HSE06@PBE predicts that 2H-WSe$_{2}$ (under an applied pressure of 2 GPa) has a theoretical bandgap energy of 1.24 eV. When WSe2 (P63/mmc) at ambient pressure is measured, the band gap is 1.2 eV (indirect). HSE06 gives NaNbO$_{3}$ (P4mm, No. 99) a theoretical bandgap energy of 3.09 eV. Experimentally, NaNbO3 (Pbcm) has a band gap of 3.28 eV (approximate). vdW-DF-cx predicts that AlB$_{2}$P$_{2}$As (Imm2, No. 44) (uniaxial strain ∥ [010]: -3%, transverse dimensions constant) has a theoretical bandgap energy of 0.25 eV. LDA predicts that Te (Pm$\bar{3}$m, No. 221) (starting from the Pmma phase) has a theoretical bandgap energy of 0.00 eV. Measurements on Te (helical chains) find a band gap of 0.33 eV. HSE06@PBE gives InGaN$_{2}$ (P6$_{3}$mc, No. 186) a theoretical bandgap energy of 1.27 eV. Experiment gives In0.5Ga0.5N (alloy, wurtzite, P63mc) a band gap of 1.75 eV (film, 295 K, optical absorption). HSE06@PBE gives tetragonal WO$_{3}$ (P4/nmm, No. 129) (-1.5% (110) biaxial strain) a theoretical bandgap energy of 2.20 eV. When unstrained WO3 (P21/c) is measured, the band gap is 2.72 eV. HSE06@PBE predicts that an ultrathin sheet of Sn$_{2}$S$_{3}$Se has a theoretical bandgap energy of 1.85 eV. PBE+U predicts that InVO$_{4}$ (Cmmm, No. 65) has a theoretical bandgap energy of 0.87 eV.